We ran DFT (PBEsol) on the (210) face of cubic barium tantalum oxide (BaTaO3) [Pm-3m] and found that its surface energy γ is 1.40 J m-2.

When Ti2RuO [Cmcm] is calculated with r2SCAN meta-GGA, the heat of formation is -1.74 eV/atom.

When monoclinic yttrium fluoride (YF3) [P21/m] (spin polarization neglected) is calculated with r2SCAN+rVV10, the D_calc is 4.22 g/cm3 and the energy of cohesion is 6.20 eV/atom. Measurements on YF3 (Pnma) find a cohesive energy of 6.14 eV per atom (heats of formation). Measurements on YF3 (orthorhombic YF3 type, Pnma) find a density of 5.069 g/cm³ (X-ray density, X-ray diffraction).

We ran DFT-LDA on CuBi [P21/c] and found that its D_calc is 10.17 g/cm3, its decomposition energy (negative if stable) is 48 meV per atom and its density of states at the Fermi level is 0.26 per eV per atom.

When the (331) face of cubic scandium rhodium iridium germanide (Sc6Rh8Ir8Ge7) [Fm-3m] is calculated with r2SCAN meta-GGA, the surface energy γ is 1.87 J m-2.

When trigonal niobium nickel phosphide (Nb2Ni3P4) [P-3m1] is calculated with r2SCAN meta-GGA, the heat of formation is -0.76 eV/atom.

When orthorhombic Rb2K2ZrPo4 [Pnma] is calculated with r2SCAN+rVV10, the heat of formation is -1.02 eV/atom.

When orthorhombic cesium silver bromide (CsAgBr2) [Cmcm] is calculated with the RPA on the volume (on r2SCAN's orbitals), the volume in the random-phase approximation is 33.07 A^3/atom. As measured, it has a volume of 33.86 Å³/atom (diffraction).

When tetragonal Fe2O(PO4) [P4122] is calculated with r2SCAN+U, the largest atom-resolved magnetic moment is 3.91 Bohr magnetons, the μ_0M_s is 0.00 T and the E(lowest non-FM order) − E(FM) is -54 meV per magnetic atom. Measurements on Fe2O(PO4) (Pnma) find an ordered moment of 4.22 μB (for Fe, the larger of two iron sites, at 12.1 K).

When Ni2MoO6 [P1] is calculated with r2SCAN+U, the mean atomic volume is 12.3 A^3/atom.

When monoclinic YHfSbO5 [P21/c] is calculated with the learned potential PET-MAD, at its own relaxed structure and not DFT's, the V0 (MLIP-relaxed structure) is 12.91 A^3/atom, the E_f (MLIP energies, MLIP-relaxed geometries) is -3.008 eV/atom and the energy relative to competing phases from a machine-learning potential at its own optimized geometries is 126 meV per atom.

When trigonal zinc platinum sulfide (ZnPtS2) [P-3m1] is calculated with r2SCAN+rVV10, the calculated bandgap energy is 0.00 eV.